DFT results

Within HSE06, calcium thorium phosphate (CaTh(PO$_{4}$)$_{2}$) in Pmmn is found to have a calculated min. direct gap of 7.27 eV.
BaSrBe4N4 in P4/mmm was studied in HSE06, where its calculated min. direct gap equals 1.96 eV and its calculated E$_{g}$ (with SOC) equals 1.91 eV.
Within r2SCAN+rVV10, Ge$_{2}$Te$_{4}$Zr in Cmmm is found to have a calculated min. direct gap of 0.37 eV.
Be$_{2}$SSe in I-42d was studied in HSE06+D3, where its calculated min. direct gap equals 3.58 eV, its calculated E$_{g}$ (with SOC) equals 3.49 eV, its crystal density equals 3.57 g cm⁻³ and its decomposition energy (negative if stable) equals 9 meV/atom.
AsLaOZn in R-3m was studied in HSE06, where its calculated min. direct gap equals 1.69 eV and its crystal density equals 6.28 g cm⁻³. Experimentally, AsLaOZn (tetragonal ZrCuSiAs-type, P4/nmm) has a band gap of 1.5 eV (quoted from earlier work).
CsS$_{6}$Se$_{2}$TaW$_{3}$ in P6$_{3}$/mmc was studied in HSE06, where its calculated min. direct gap equals 1.94 eV.
Within HSE06, Lu2MgO4 in Fd-3m is found to have a calculated min. direct gap of 5.44 eV and a calculated E$_{g}$ (with SOC) of 5.40 eV.
Be$_{4}$O$_{5}$Sr in Pmn2$_{1}$ was studied in HSE06, where its calculated min. direct gap equals 4.97 eV.
Within HSE06, NaNbSe2 in P63/mmc is found to have a calculated min. direct gap of 1.52 eV and a calculated E$_{g}$ (with SOC) of 1.00 eV.
Dy$_{2}$O$_{7}$Pt$_{2}$ in Imma was studied in HSE06 (remark: 4f levels left out), where its calculated min. direct gap equals 3.54 eV.
SnMoO4F2 in P-1 was studied in HSE06, where its calculated min. direct gap equals 4.84 eV and its calculated E$_{g}$ (with SOC) equals 4.69 eV.
Within HSE06, Cl$_{8}$In$_{2}$V$_{3}$ in P6$_{3}$mc is found to have a calculated min. direct gap of 2.72 eV.
Within r2SCAN+rVV10, bismuth diselenide (BiSe$_{2}$) in C2/m is found to have a calculated min. direct gap of 0.99 eV.
Within HSE06, MgBeF4 in Cmcm is found to have a calculated min. direct gap of 9.66 eV.
Within r2SCAN, bridgmanite (MgSiO3) in Pnma is found to have a calculated min. direct gap of 6.98 eV. In experiments on MgSiO3 (enstatite, Pbca), the band gap is 8.8 eV (300 K, normal-incidence specular reflectance).
Within LDA, AlLi$_{2}$O$_{4}$Pr in I-42m (remark: 4f levels left out) is found to have a calculated min. direct gap of 4.81 eV.
Na2Ga2O(BO3)2 in P-31c was studied in HSE06, where its calculated min. direct gap equals 5.67 eV.
BaKSb in F-43m was studied in HSE06, where its calculated min. direct gap equals 1.94 eV and its calculated E$_{g}$ (with SOC) equals 1.69 eV.
Within PBE0, BeLi$_{2}$O$_{2}$ in I-42d is found to have a calculated min. direct gap of 8.25 eV, a crystal density of 2.36 g cm⁻³ and a decomposition energy (negative if stable) of -8 meV/atom.
Cd5(SH)2S3BrCl in Cm was studied in HSE06+D3, where its calculated min. direct gap equals 2.65 eV, its calculated E$_{g}$ (with SOC) equals 2.64 eV, its crystal density equals 4.25 g cm⁻³ and its decomposition energy (negative if stable) equals 28 meV/atom.
CaP$_{6}$Pt$_{4}$ in R-3 was studied in HSE06, where its calculated min. direct gap equals 1.41 eV and its calculated E$_{g}$ (with SOC) equals 1.17 eV.
Within HSE06, F$_{9}$Ga$_{2}$In in P321 is found to have a calculated min. direct gap of 7.00 eV.
Within r2SCAN, Ge$_{2}$O$_{6}$Ti in C2 is found to have a calculated min. direct gap of 4.93 eV and a calculated E$_{g}$ (with SOC) of 4.87 eV.
GaO$_{3}$Sc in Pna2$_{1}$ was studied in HSE06, where its calculated min. direct gap equals 5.37 eV.
Within HSE06, orthorhombic perovskite sodium tantalate in Pnma is found to have a calculated min. direct gap of 4.23 eV. In experiments on it, the band gap is 3.96 eV (perovskite).
Bi$_{4}$Cu$_{3}$La$_{3}$ in I-43d was studied in HSE06, where its calculated min. direct gap equals 0.60 eV and its calculated E$_{g}$ (with SOC) equals 0.27 eV.
K2HfO2(O2) in C2/c was studied in HSE06, where its calculated min. direct gap equals 5.46 eV.
Ca$_{2}$O$_{8}$Zr$_{3}$ in P-1 was studied in r2SCAN, where its calculated min. direct gap equals 4.65 eV.
Al$_{3}$MoO$_{6}$ in R-3 was studied in r2SCAN+U, where its calculated min. direct gap equals 4.08 eV and its calculated E$_{g}$ (with SOC) equals 4.02 eV.
Within HSE06, KP$_{2}$S$_{6}$Sm in P2$_{1}$ (remark: 4f levels left out) is found to have a calculated min. direct gap of 3.61 eV.
Ag$_{3}$Mg$_{2}$O$_{6}$Sb in C2/m was studied in r2SCANh, where its calculated min. direct gap equals 2.23 eV, its calculated E$_{g}$ (with SOC) equals 2.22 eV, its crystal density equals 6.37 g cm⁻³ and its decomposition energy (negative if stable) equals -60 meV/atom.
Within HSE06, La$_{3}$NSb$_{2}$ in Pnma is found to have a calculated min. direct gap of 0.18 eV and a calculated E$_{g}$ (with SOC) of 0.12 eV.